formula  symmetry  functional  formation energy [eV per atom]  measured
orthorhombic lanthanum gallate  Pnma  B3LYP  -2.88  -
aragonite-type lead carbonate  -  r2SCAN  -1.49  formation enthalpy -1.449 eV/atom (orthorhombic, 298 K)
B2 ruthenium aluminide  -  revTPSS  -0.63  formation enthalpy -120 kJ/mol
C15 HfMo₂  -  PET-OMATPES (a learned potential that was trained on r²SCAN), at its own relaxed structure and not DFT's  -0.17  formation enthalpy -19.2 kJ/mol (powder, high-temperature direct synthesis calorimetry)
bismuth oxyiodate (BiO(IO₃))  Pca2₁  PBE0  -0.64  -
copper cobalt tin sulfide (Cu₂CoSnS₄)  I4̄2m  HSE06, corrected for spin-orbit coupling  -0.57  -
Al1 Ni1 Y1  P6̄2m  HSE06+D3  -0.66  -
thorium monosulfide (ThS)  Fm3̄m  RPBE  -1.74  formation enthalpy -399.6 kJ/mol (298 K)
Ti2Ga  P63/mmc  rev-vdW-DF2  -0.41  formation enthalpy -117 kJ/mol (give or take 0.015, by high-temperature direct synthesis calorimetry)
Nb1 Ni3  Pmmn  revPBE+D3  -0.33  formation enthalpy -130 kJ/mol, or -0.33 eV per atom (give or take 0.049, by calorimetry)
holmium diboride (HoB₂)  P6/mmm  SCAN  -0.64  -
rock salt potassium bromide  Fm3̄m  r²SCAN+D4  -1.98  formation enthalpy -393.8 kJ/mol, or -2.0407 eV/atom (B1, 298.15 K)